HSE06 hybrid DFT gives ordered K0.75Na0.25GaO2 (Pca21, orthorhombic) a theoretical bandgap of 4.85 eV. HSE06 hybrid DFT predicts that Ga4Bi2O9 (Pbam, orthorhombic) has a theoretical bandgap of 4.24 eV. Experimentally, it has a band gap of 2.75 eV (powder). r2SCAN meta-GGA gives Ag10Sr3S2F4 (I4/mmm, tetragonal) a theoretical bandgap of 0.00 eV. HSE06 hybrid DFT gives Ti4Hg3SrO12 (P63/mcm, hexagonal) a theoretical bandgap of 2.87 eV. r2SCAN meta-GGA gives RhSbSe (Pbca, orthorhombic) a theoretical bandgap of 0.71 eV. HSE06 hybrid DFT predicts that CaBaPH (R3m, rhombohedral) has a theoretical bandgap of 1.92 eV. evGW0 predicts that RuAs4 (P-1, triclinic) has a theoretical bandgap of 0.93 eV. HSE06 hybrid DFT predicts that Be4ZnTe4S (R3m, rhombohedral) has a theoretical bandgap of 2.42 eV. r2SCAN meta-GGA predicts that Ti5NbC6 (C2/m) has a theoretical bandgap of 0.00 eV. HSE06 hybrid DFT predicts that Al2Mo3O8 (P63mc) has a theoretical bandgap of 1.12 eV. HSE06 hybrid DFT predicts that YTaRu4Ge2 (P4/mmm) has a theoretical bandgap of 0.28 eV. HSE06 hybrid DFT gives Sn3Ga8Te17 (P4, tetragonal) a theoretical bandgap of 1.47 eV. HSE06 hybrid DFT gives Ga2Mn2S5 (P-3m1, trigonal) a theoretical bandgap of 1.53 eV. In experiments on it, the band gap is 1.58 eV (powder, diffuse reflectance). r²SCANh gives MoNbO4 (I41md, tetragonal) a theoretical bandgap of 1.16 eV. HSE06 hybrid DFT predicts that Cr3TcBe (R3m) has a theoretical bandgap of 0.14 eV. r2SCAN meta-GGA gives Sn2Mg3 (R-3c, rhombohedral) a theoretical bandgap of 0.00 eV. HSE06+D3 gives rock-salt lead(II) telluride a theoretical bandgap of 1.02 eV. Experimentally, it has a band gap of 0.31 eV (rock salt, 300 K). r²SCAN+rVV10 predicts that Ga2Sr8O (C2/m, monoclinic) has a theoretical bandgap of 0.00 eV. HSE06 hybrid DFT predicts that phenakite-type Be2GeO4 has a theoretical bandgap of 6.22 eV. HSEsol predicts that Ba3GeO (P63/m, hexagonal) has a theoretical bandgap of 1.04 eV. Measurements on Ba3GeO (Pnma) find an optical gap of 0.58 eV (at an unstated temperature, by diffuse reflectance, on a polycrystal). HSE06 hybrid DFT predicts that Al4As2S3 (Cmc21, orthorhombic) has a theoretical bandgap of 3.61 eV. HSE06 hybrid DFT gives MgYLaSiO6 (P21, monoclinic) a theoretical bandgap of 6.63 eV. HSE06 hybrid DFT predicts that Cu3TlS2 (P-3m1, trigonal) has a theoretical bandgap of 1.73 eV. r2SCAN meta-GGA gives Pd3Fe (R-3m, rhombohedral) a theoretical bandgap of 0.00 eV. When Pd3Fe (Pm-3m) is measured, the band gap is 0 eV (a metal, no gap).